Calculated properties

[PET-MAD-S 1.6 (machine-learned potential)] NbMo3C2N2 (space group No. 25): mean atomic volume = 11 Å3/atom
[MACE-MPA-0 (machine-learned potential)] alpha-Sc, at a pressure of 6 GPa: mean atomic volume = 22 Å3/atom [observed: Sc (P63/mmc) at ambient pressure: volume = 24.81 Å³/atom (diffraction)]
[PET-OMat-S (machine-learned potential)] CeCu2SiGe (space group I4mm), -1.6% biaxial strain in the (100) plane: mean atomic volume = 17 Å3/atom
[r2SCAN meta-GGA] Ni2HfTiO6 (space group No. 146), -0.8% equibiaxial strain in (0001): mean atomic volume = 10 Å3/atom